| Compound | Space group | System | Theory | Result | experiment |
|---|---|---|---|---|---|
| orthorhombic ordered Ta0.5Nb0.5O2 | Cmmm, #65 | - | DFT-PBE | unit cell dimension a 7.029 angstrom; unit-cell edge length b 7.034 angstrom; c lattice constant 2.905 angstrom; ρ_calc 7.811 g/cm^3; average nearest-neighbor distance 2.029 angstrom; distance from niobium to the closest atom in its first coordination shell 2.042 angstrom | - |
| orthorhombic ordered Cd0.25Hg0.75S0.25Te0.75 | Pmm2, #25 | - | DFT-PBE | unit cell dimension a 4.591 angstrom; unit-cell edge length b 9.202 angstrom; c lattice constant 6.454 angstrom; ρ_calc 6.877 g/cm^3; average nearest-neighbor distance 2.741 angstrom; distance from tellurium to the closest atom in its first coordination shell 2.841 angstrom | - |
| layered LiCoO2 | R-3m | - | DFT-PBEsol | unit cell dimension a 2.815 angstrom; c lattice constant 13.80 angstrom; ρ_calc 5.149 g/cm^3; average nearest-neighbor distance 1.951 angstrom; distance from oxygen to the closest atom in its first coordination shell 1.908 angstrom; largest O–ligand distance in the first coordination shell 2.082 angstrom | a = 2.82, c = 14.06 Å (layered), density 5.05 g/cm³ (layered rhombohedral) |
| hexagonal MoSeTe | P-6m2, #187 | - | rev-vdW-DF2 | unit cell dimension a 3.416 angstrom; c lattice constant 13.54 angstrom; ρ_calc 7.345 g/cm^3; average nearest-neighbor distance 2.638 angstrom; distance from molybdenum to the closest atom in its first coordination shell 2.565 angstrom; largest Mo–ligand distance in the first coordination shell 2.712 angstrom | - |
| trigonal TaNb2WC2 | P3m1, #156 | P3m1 chemical order, 20% hetero-pairs | DFT-PBE | unit cell dimension a 3.116 angstrom; c lattice constant 9.753 angstrom; ρ_calc 11.64 g/cm^3; average nearest-neighbor distance 2.171 angstrom | - |
| hexagonal PdNiSi | P-62m, #189 | - | DFT-PBEsol | unit cell dimension a 6.093 angstrom; c lattice constant 3.445 angstrom; ρ_calc 8.689 g/cm^3; average nearest-neighbor distance 2.355 angstrom | - |
| trigonal Sc2Ge2Te5 | P-3m1, #164 | (0001) in-plane biaxial strain of +1.2% | rev-vdW-DF2 | unit cell dimension a 4.219 angstrom; c lattice constant 16.91 angstrom; ρ_calc 5.560 g/cm^3; average nearest-neighbor distance 2.928 angstrom; distance from tellurium to the closest atom in its first coordination shell 2.852 angstrom; largest Te–ligand distance in the first coordination shell 3.078 angstrom | - |
| monoclinic Nb2MoVO8 | Pm, #6 | +1% strain applied along the [100] axis | DFT-PBEsol | unit cell dimension a 4.844 angstrom; unit-cell edge length b 2.865 angstrom; c lattice constant 9.534 angstrom; ρ_calc 5.783 g/cm^3; average nearest-neighbor distance 1.968 angstrom; distance from niobium to the closest atom in its first coordination shell 1.946 angstrom | - |
| monoclinic Co5Pd3 | Pm, #6 | (100) in-plane biaxial strain of +1% | DFT-PBEsol | unit cell dimension a 4.465 angstrom; unit-cell edge length b 2.627 angstrom; c lattice constant 8.383 angstrom; ρ_calc 10.37 g/cm^3; average nearest-neighbor distance 2.474 angstrom; distance from palladium to the closest atom in its first coordination shell 2.542 angstrom | - |
| HfZr4O10 | I4/mmm | - | DFT-PBEsol | unit cell dimension a 3.576 angstrom; c lattice constant 25.29 angstrom; ρ_calc 7.222 g/cm^3; average nearest-neighbor distance 2.188 angstrom; distance from oxygen to the closest atom in its first coordination shell 2.181 angstrom; largest O–ligand distance in the first coordination shell 2.194 angstrom | - |
| rhombohedral antimony telluride | R-3m, #166 | (0001) in-plane biaxial strain of +1% | PBE+D3(BJ) | unit cell dimension a 4.315 angstrom; c lattice constant 29.55 angstrom; ρ_calc 6.550 g/cm^3; average nearest-neighbor distance 3.044 angstrom; distance from antimony to the closest atom in its first coordination shell 3.015 angstrom; largest Sb–ligand distance in the first coordination shell 3.158 angstrom | unstrained Sb2Te3 (R-3m): a = 4.25 Å (hexagonal cell); unstrained Sb2Te3 (tetradymite, R-3m): density 6.44 g/cm³ |
| InGaScAlO6 | R3 | - | DFT-PBEsol | unit cell dimension a 5.130 angstrom; c lattice constant 13.97 angstrom; ρ_calc 5.516 g/cm^3; average nearest-neighbor distance 1.952 angstrom | - |
| monoclinic sodium tetrafluoroferrate | P21/c, #14 | - | PBE+U | unit cell dimension a 8.060 angstrom; unit-cell edge length b 5.415 angstrom; c lattice constant 7.644 angstrom; angle between the a and c axes of the conventional cell 102.2 degrees | a = 7.908, b = 5.351, c = 7.531 Å (diffraction, on the paper's own axes) |
| rhombohedral VTaC2 | R-3m, #166 | - | DFT-PBE | unit cell dimension a 3.081 angstrom; c lattice constant 14.89 angstrom; ρ_calc 10.41 g/cm^3; average nearest-neighbor distance 2.153 angstrom; distance from tantalum to the closest atom in its first coordination shell 2.202 angstrom; largest Ta–ligand distance in the first coordination shell 2.202 angstrom | - |
| Ga5PAs4 | R3m | -0.5% biaxial strain in the (0001) plane | DFT-PBE | unit cell dimension a 4.010 angstrom; c lattice constant 49.46 angstrom; ρ_calc 4.914 g/cm^3; average nearest-neighbor distance 2.447 angstrom; distance from phosphorus to the closest atom in its first coordination shell 2.388 angstrom; largest P–ligand distance in the first coordination shell 2.433 angstrom | - |
| L11 PtCu | R-3m | - | DFT-PBEsol | unit cell dimension a 2.696 angstrom; c lattice constant 12.77 angstrom; ρ_calc 16.03 g/cm^3; average nearest-neighbor distance 2.637 angstrom | a = 2.7, c = 12.9 Å (L1_1 (rhombohedral, ordered)); PtCu (hongshiite, R-3m): density 15.63 g/cm³ |
| tetragonal RuCoNiSi6 | I4mm, #107 | under 4.5 GPa pressure | DFT-PBEsol | unit cell dimension a 3.754 angstrom; c lattice constant 16.75 angstrom; ρ_calc 5.445 g/cm^3; average nearest-neighbor distance 2.308 angstrom; distance from cobalt to the closest atom in its first coordination shell 2.275 angstrom; largest Co–ligand distance in the first coordination shell 2.302 angstrom | - |
| orthorhombic tridymite (silica) | C2221, #20 | - | DFT-PBE | unit cell dimension a 5.046 angstrom; unit-cell edge length b 8.925 angstrom; c lattice constant 8.380 angstrom; ρ_calc 2.115 g/cm^3; average nearest-neighbor distance 1.620 angstrom | a = 5.034, b = 8.755, c = 8.212 Å (diffraction, on the paper's own axes), density 2.26 g/cm³ (α-tridymite) |
| orthorhombic La2YMn2O7 | Cmcm, #63 | - | PBE+U | unit cell dimension a 21.57 angstrom; unit-cell edge length b 5.553 angstrom; c lattice constant 5.520 angstrom | - |
| rhombohedral ZrTaNb2N4 | R-3m, #166 | - | DFT-PBEsol | unit cell dimension a 3.126 angstrom; c lattice constant 30.59 angstrom; ρ_calc 9.893 g/cm^3; average nearest-neighbor distance 2.192 angstrom; distance from nitrogen to the closest atom in its first coordination shell 2.167 angstrom; largest N–ligand distance in the first coordination shell 2.245 angstrom | - |
| trigonal TaWCrC | P-3m1, #164 | +1.2% strain applied along the [0001] axis | DFT (LDA) | unit cell dimension a 2.966 angstrom; c lattice constant 13.28 angstrom; ρ_calc 14.08 g/cm^3; average nearest-neighbor distance 2.256 angstrom; distance from chromium to the closest atom in its first coordination shell 2.613 angstrom; largest Cr–ligand distance in the first coordination shell 2.966 angstrom | - |
| hexagonal WAsI | P-6m2, #187 | - | PBE+D3(BJ) | unit cell dimension a 3.353 angstrom; c lattice constant 12.73 angstrom; ρ_calc 10.34 g/cm^3; average nearest-neighbor distance 2.674 angstrom; distance from iodine to the closest atom in its first coordination shell 2.797 angstrom; largest I–ligand distance in the first coordination shell 2.797 angstrom | - |
| MnTaO2S2 | Pm | at 8 GPa | DFT-PBEsol | unit cell dimension a 5.003 angstrom; unit-cell edge length b 3.064 angstrom; c lattice constant 5.217 angstrom; ρ_calc 6.894 g/cm^3; average nearest-neighbor distance 2.049 angstrom; mean bond length between the Ta site and its 3 nearest neighbours 1.972 angstrom | - |
| tetragonal Ba3Mn4Si16 | I4/mmm, #139 | - | DFT-PBE | unit cell dimension a 6.415 angstrom; c lattice constant 20.44 angstrom | - |